Calculated properties

C2H6N10O2 in P-1, at 3 GPa | HSE06+D3 | a-axis length: 4.654 Å | lattice constant b: 5.705 Å | unit cell dimension c: 6.497 Å | crystallographic density Dx: 2.100 g/cc | mean NN distance: 1.205 Å | minimum first-shell coordination distance d_min of C: 1.326 Å; vs measured: C2H6N10O2 (P-1): a = 4.75, b = 5.893, c = 6.704 Å (single crystal, 153.15 K, single-crystal X-ray diffraction, on the paper's own axes)
CuAlCo5 in I4mm, -0.8% isotropic strain within the (001) plane | HSE06 (remark: doubtful) | volume: 11.9 Å^3/atom
Ta7Ag6 in R-3m | optB88-vdW | average DOS within approximately ±0.4 eV of the Fermi level: 0.827 states/eV per atom
AgNi4Ca2Sb3 in P-4m2 | PET-OMat-S (machine-learned potential) | volume: 19.4 Å^3/atom
Sn2VHfS8 in P3m1, antiferromagnetic order between adjacent (10-10) planes | rVV10 | average DOS within approximately ±0.4 eV of the Fermi level: 0.280 states/eV per atom | highest spin moment of any atom: 0.942 μB | energy relative to the ferromagnetically initialized configuration: 56.03 meV per V atom
HfZr2VN4 in C2, no spin | r2SCAN | a-axis length: 6.343 Å | lattice constant b: 12.63 Å | unit cell dimension c: 5.495 Å | crystallographic density Dx: 8.641 g/cc | mean NN distance: 2.179 Å
GaMnMo4Se8 in F-43m, -3% isotropic strain within the (111) plane | PBEsol+DMFT | max. long-lived d moment (PM state): 3.193 μB | max. instantaneous d moment: 3.374 μB
Ir4Sb4TeS3 in R3, on the lattice of Ir4Bi4TeS3 | MS-B86bl | lowest photon energy hν with α ≥ 10 μm⁻¹: 1.652 eV | reflectance at 589 nm: 51.08 % | optical constant n at 589 nm: 5.417 | k (589 nm): 1.766 | optical constant n at 193 nm: 1.581 | k (193 nm): 2.467